Fe2 Ni1 Pd1 in P4/mmm (+3% isotropic strain within the (001) plane) was studied in vdW-DF-C09, where its net moment equals 1.65 μB/atom.

Al1 Na5 S2 Se2 in P21 was studied in LDA (remark: doubtful: it includes the strain energy of another functional's geometry), where its energy of formation equals -1.16 eV/atom.

Within PET-MAD-S 1.6 (machine-learned potential), Sc1 Y1 in P-6m2 is found to have a volume of 29.3 Å³/atom.

Ni1 Te1 in P63/mmc (in the PdTe lattice) was studied in LDA, where its net moment equals 0.00 μB/atom.

As1 B3 N2 in Cm was studied in GFN1-xTB (tight binding), where its bulk modulus equals 162 GPa.

Cu1 Y1 in Pm-3m (under 4 GPa) was studied in PBE, where its volume equals 20.0 Å³/atom.

Within PBEsol, a sheet of PbSnNF (+2.4% biaxial strain in its plane) is found to have an energy relative to the unstrained cell of 5.871 meV/atom and a mean in-plane stress, positive in tension of 1.203 N/m.

Within rigid-ion Morse (force field), GeSi2O6 in C222 (at 8 GPa) is found to have a volume of 14.1 Å³/atom.

Within HSE06, Ge4 Si3 Sn1 in Cm (Cm ordering, 46% unlike pairs) is found to have a theoretical band gap of 0.68 eV.

Ba1 O2 Sr1 in P4/mmm was studied in HSE06@PBE, where its theoretical smallest direct gap equals 3.728 eV.

Within MACE-MPA-0 (machine-learned potential), Mn1 Ni1 in R-3m is found to have a volume of 11.4 Å³/atom. Measurements on Mn1 Ni1 (P4/mmm) find a volume of 11.89 Å³/atom (diffraction).

RhSn in P213 (+1% uniaxial strain along [110]) was studied in PET-MAD-S 1.6 (machine-learned potential), where its energy relative to the unstrained cell equals 0.815 meV/atom and its uniaxial stress, positive in tension equals 1.426 GPa.

Within PBEsol, Ge1 Ni6 Pt2 Si7 in Pm (-2% isotropic strain within the (001) plane) is found to have a density of states within about 0.4 eV of the Fermi level of 0.328 states/eV per atom.

312 MAX phase Ti3C2Ge (-1.2% isotropic strain within the (0001) plane) was studied in PET-OMAD-S (machine-learned potential), where its energy relative to the unstrained cell equals 4.086 meV/atom and its mean in-plane stress, positive in tension equals -4.634 GPa.

C2 Ni6 Sc1 Te2 in Pm was studied in PBE, where its density of states within about 0.4 eV of the Fermi level equals 0.567 states/eV per atom.

Within PBEsol+D3(BJ), Ca1 Cd1 O8 S2 in Amm2 is found to have a volume of 12.1 Å³/atom.

Within PBEsol, Al1 As6 Ga3 In2 in P3m1 (-0.5% isotropic strain within the (0001) plane) is found to have a volume of 24.4 Å³/atom.

SnSiO4 in I41md was studied in PBEsol (remark: without LO-TO splitting), where its top optical phonon equals 855 cm-1.

As1 Ca1 I1 Sr1 in Pmm2 (+1% isotropic strain within the (001) plane) was studied in LAK, where its hole mass (harmonic mean over directions) equals 0.910 m_e.

Nb1 O10 Ta2 V1 in Pm (under uniaxial strain of +1% in the [100] direction) was studied in PBE, where its volume equals 13.9 Å³/atom.

Within PBE+U, Cu1 Ga1 O8 W2 in P2 is found to have a theoretical smallest direct gap of 0.869 eV.

cubic BaSnO3 in Pm-3m (-1% uniaxial strain along [001]) was studied in HSE06@PBE, where its theoretical smallest direct gap equals 3.007 eV. Experiment gives unstrained BaSnO3 (cubic perovskite, Pm-3m) a smallest direct gap of 3.57 eV (single crystal, 300 K, STEM-EELS).

Within PBEsol, Hg5Se4Te in Cm (on the lattice of Cd5Se4Te) is found to have a theoretical band gap of 0.00 eV.

Within PBE, FeCo2S4 in C2/m (on the lattice of FeCo2Se4) is found to have a density of states within about 0.2 eV of the Fermi level of 0.776 states/eV per atom, a spin polarisation near the Fermi level of -42.97 % and a largest spin moment on one atom of 2.943 μB.

MnB2 in P6/mmm (-1.2% biaxial strain in the (11-20) plane) was studied in r2SCAN (remark: not the ground state; doubtful), where its volume equals 7.8 Å³/atom. Measurements on unstrained MnB2 (P6/mmm) find a volume of 7.92 Å³/atom (diffraction).

Cs3 Rb1 in Fm-3m was studied in PBE, where its density of states within about 0.2 eV of the Fermi level equals 1.085 states/eV per atom and its mean Fermi velocity equals 4.520 10⁵ m/s.

Ni4In3Al3 in P2/m (-2.4% uniaxial strain along [100]) was studied in PBE, where its density of states within about 0.2 eV of the Fermi level equals 0.320 states/eV per atom and its uniaxial stress, positive in tension equals -4.551 GPa.

Within SevenNet-0 (machine-learned potential), Co3PtNi4Si4 in Pm (+3.6% shear strain between [010] and [100]) is found to have an energy relative to the unstrained cell of 2.994 meV/atom and a shear stress of 2.343 GPa.

Within LDA, cubic BaTiO3 (-1% isotropic strain within the (111) plane) is found to have a theoretical smallest direct gap of 1.793 eV. Measurements on unstrained BaTiO3 (Pm-3m) find a band gap of 3.41 eV (thermal gap from high-temperature equilibrium conductivity (above 600 C), conductivity minimum vs PO2).

Ni4 Si1 Sn3 in Pm was studied in r2SCAN, where its lattice constant a equals 5.744 Å, its lattice constant b equals 3.610 Å, its lattice constant c equals 6.005 Å, its density equals 8.255 g/cm³, its mean distance to the nearest neighbour equals 2.419 Å and its β of the conventional cell equals 90.08 °.

Ba1 O6 Pb1 Zr2 in P4/mmm was studied in r²SCAN+rVV10, where its mean electron mass equals 0.87 m_e.

Within LDA, OsSbS in P21/c (+1.5% uniaxial strain along [100]) (remark: doubtful) is found to have a mean electron mass of 0.76 m_e.